Calculated properties

With r2SCAN+D3(BJ), we obtain for ZnCdCl2Br2 (Cm) (biaxially strained by +3% in the (100) plane) a length of lattice vector a of 12.11 Å, a b of 3.886 Å, a lattice parameter c of 6.756 Å, a ρ_calc of 4.374 g/cm³, an avg. NN distance rNN of 2.573 Å and a shortest Zn nearest-neighbour distance of 2.468 Å.

Calculations on SnPbSr6O2 (P4/mmm) with LDA (remark: doubtful) yield an elastic tensor component C44 of 42.70 GPa, a ν_VRH of 0.191, a vL (polycrystal) of 4.377 km s⁻¹, an aggregate shear-wave velocity VS of 2.706 km s⁻¹ and a Debye temperature from elastic constants of 301.2 K.

Calculations on SnTi2WS8 (C2/m) (+2% [001] uniaxial strain) with PBE yield a length of lattice vector a of 11.74 Å, a b of 6.929 Å, a lattice parameter c of 7.596 Å, a ρ_calc of 4.187 g/cm³, an avg. NN distance rNN of 2.441 Å and a shortest Ti nearest-neighbour distance of 2.430 Å.

With PET-OMAD-S (machine-learned potential), we obtain for lutetium monoselenide (F-43m) a mean atomic volume of 29.0 A^3/atom. As measured, LuSe (Fm-3m) has a volume of 21.67 Å³/atom (diffraction).

Calculations on ordered Sc0.75Al0.25N (Pmmm) with HSE03 yield a calculated band-gap energy of 1.15 eV.

With PBE, we obtain for wurtzite gallium(III) arsenide (P63mc) (under an applied pressure of 1 GPa) a length of lattice vector a of 4.045 Å, a lattice parameter c of 6.664 Å, a ρ_calc of 5.087 g/cm³, an avg. NN distance rNN of 2.482 Å, a shortest Ga nearest-neighbour distance of 2.482 Å and a longest Ga–X distance (X = first-shell neighbor) of 2.493 Å. Experiment gives GaAs (P63mc) at ambient pressure a = 3.989, c = 6.564 Å (powder). Experiment gives GaAs (cubic, F-43m) at ambient pressure a density of 5.32 g/cm³ (298 K).

With MACE-MPA-0 (machine-learned potential), we obtain for Zr3GeSn2 (Cm) (remark: without LO-TO splitting) a highest Γ-point phonon frequency of 221 cm^-1.

With CHGNet 0.3.0 (machine-learned potential), we obtain for AlBiLaScO6 (R3) (remark: without LO-TO splitting) a highest Γ-point phonon frequency of 656 cm^-1.

Calculations on α-CdSO4 (Pmn21) (+3% biaxial strain in the (001) plane, other dimensions held) with PET-OMAD-S (machine-learned potential) (remark: without LO-TO splitting) yield a highest Γ-point phonon frequency of 1091 cm^-1.

With PBEsol, we obtain for K2BiNbO6 (Fm-3m) (remark: doubtful) a harmonic average of the effective mass of holes over crystal directions of 1.410 m0.

Calculations on iron palladium (R-3m) with PBE yield a mean atomic volume of 14.0 A^3/atom.

Calculations on ordered Sc0.8Ga0.2N (R-3m) with PET-OMAD-S (machine-learned potential) yield an elastic tensor component C44 of 98.89 GPa, a ν_VRH of 0.242, a vL (polycrystal) of 8.477 km s⁻¹, an aggregate shear-wave velocity VS of 4.943 km s⁻¹ and a Debye temperature from elastic constants of 738.9 K.